Calculated properties

| Formula | Space group | Case | Theory | Remark | Result | experimental value |
|---|---|---|---|---|---|---|
| TiSrSi2O7 | Cmcm, no. 63 | ε = +1.5% along [001], all other strain components zero | r²SCAN | - | theoretical E_gap 4.22 eV | - |
| Sn4Zn2SeTe5 | P3m1 | - | PET-OMat-S (machine-learned potential) | - | average volume per atom 30.6 Å3/atom | - |
| La3In2 | Immm | -1.2% biaxial strain in the (010) plane | HSEsol+SOC | - | theoretical E_gap 0.00 eV | - |
| Rh2Ba2Si3Ge3 | C2, no. 5 | -2.25% [001] uniaxial strain | HSE | - | D(E) averaged from about 0.2 eV below to about 0.2 eV above E_F 0.344 states/eV per atom; elastic strain energy 3.767 meV atom⁻¹; stress along the uniaxial loading direction (positive for tension) -2.748 GPa | - |
| InLuC3N6 | R3c, no. 161 | - | r²SCAN | - | E_form -0.51 eV/atom | - |
| cesium tetrachlorozincate (Cs2ZnCl4) | I4/mmm, no. 139 | - | PET-OMat-S (machine-learned potential) | - | C44 4.05 GPa; Poisson's ratio ν_H in the Hill approximation 0.298; v_L (polycrystal) 2.580 km s⁻¹; transverse wave speed c_T in a polycrystalline solid 1.384 km s⁻¹; Debye temperature from elastic constants 144.0 K | - |
| SnAg2BeS4 | I-42m, no. 121 | - | LDA | - | E_form -0.49 eV/atom | - |
| Al5CoSc | P4/mmm, no. 123 | - | r2SCAN-L | - | E_form -0.50 eV/atom | - |
| AlSc2N3 | P-3m1, no. 164 | - | MGGAC | - | theoretical E_g^dir 2.548 eV | - |
| fergusonite yttrium niobate | - | - | r²SCAN | - | energy relative to the I41/a phase -3.15 meV atom⁻¹ | - |
| hexagonal tricobalt nitride | - | - | r²SCAN | doubtful; without LO-TO splitting | highest optical phonon frequency at Γ 555 cm-1 | - |
| α-Al4SiC4 | - | +1.5% [11-20] uniaxial strain | r²SCAN | - | theoretical E_gap 1.30 eV | unstrained Al4SiC4 (hexagonal, P63mc): band gap = 2.4 eV (single crystal, UV-Vis-NIR transmittance) |
| CdK2Br2Cl2 | C2/m, no. 12 | -1.5% (001) biaxial strain | GGA-PBEsol | - | average volume per atom 29.4 Å3/atom | - |
| AlCuRuMo5 | Pmm2, no. 25 | - | r²SCAN | - | D(E) averaged from about 0.2 eV below to about 0.2 eV above E_F 0.540 states/eV per atom | - |
| Mg2SrTeO6 | R-3, no. 148 | - | GGA-PBEsol | - | G_VRH 71.00 GPa; E_Hill 179.3 GPa; C11 228.5 GPa; C12 79.55 GPa; C13 66.68 GPa | - |
| PtSrGe3 | I4mm, no. 107 | - | r2SCAN+rVV10 | - | E_form -0.67 eV/atom | - |